DFT results

CuBiSe₂ [Pnma, #62], Te_Se (4-fold site), sublattice concentration 1/16
functional: HISS+SOC
computed largest energy gap near the Fermi level: 0.849 eV
computed E_LUMO − E_HOMO: 0.849 eV

Ta4Co7Ag [R-3m], neutral Co vacancy (next to 6 Co), 36-atom cell
functional: BEEF-vdW
DOS near EF (about ±0.4 eV): 1.441 states/eV per atom
spin polarization around the Fermi energy: -9.71 %
total spin moment ms of the cell: 6.879 μ_B
largest on-site spin moment: 1.135 μ_B

Hf₃Fe₂Ni [P4/mmm, #123]
functional: HSE
DOS near EF (about ±0.4 eV): 0.453 states/eV per atom

ordered Mg₀.₅Hg₀.₅Te(100) slab [Pmn2₁, #31], 11.5 Å thick layer
functional: SCAN+rVV10
remark: doubtful: it includes the strain energy of another functional's geometry
surface formation energy: 0.34 J/m2

InAs [P4₂/mnm, #136]
functional: LDA
average volume per atom: 28.7 Å^3/atom
observed: InAs (F-43m): volume = 27.79 Å³/atom (diffraction)

Mg4Au6InHg [P2/m]
functional: r²SCAN
E_form: -0.43 eV/atom

Ti₃Pt₃Ge₂Si(100) slab [Imm2, #44], 8.3 Å thick layer
functional: WC
VBM depth below vacuum: 4.04 eV

Li2MgCoF6 [R3], Na substituting for Li (6-fold site), 1 in 8
functional: r²SCAN
cell parameter a: 5.096 Å
length of lattice vector c: 13.76 Å
⟨dNN⟩ (dopant site, 6-fold coordination): 2.209 Å
volumetric strain based on volume per atom: 2.383 %

Ag₂ClF₂(001) slab [Fddd, #70], 4.7 Å thick layer
functional: GGA-PBEsol
DOS near EF (about ±0.2 eV): 0.483 states/eV per atom

Hf₅Ru₄Zn [P4/mmm, #123], neutral Vac_Hf (site 1 of 3), 40-atom cell, chemical potentials of the pure elements
functional: r²SCAN
formation energy E_f: 4.45 eV

CaY₄Rh₅(101) slab [P4/mmm, #123], 10.0 Å thick layer
functional: LDA
remark: doubtful: it includes the strain energy of another functional's geometry
surface formation energy: 1.89 J/m2

SrCa₂CuF₈ [P1̄, #2]
functional: LDA+U
largest on-site spin moment: 0.735 μ_B

ZnVO₃(100) slab [Pnma, #62], 7.7 Å thick layer
functional: r²SCAN
DOS near EF (about ±0.2 eV): 0.202 states/eV per atom
spin polarization around the Fermi energy: 100 %
largest on-site spin moment: 1.331 μ_B

Ca₂YAl₉ [R3̄m, #166], neutral Ca_Al (site 2 of 3), periodic cell with 48 atoms
functional: LDA
DOS near EF (about ±0.4 eV): 0.430 states/eV per atom

Sc₆Al₂O(111) slab [Fm3̄m, #225], 10.1 Å thick layer
functional: r²SCAN
surface formation energy: 1.41 J/m2

Sc₈P₄Se₃S [Fmm2, #42]
functional: r²SCAN
mean S–neighbor distance (6 nearest neighbors): 2.707 Å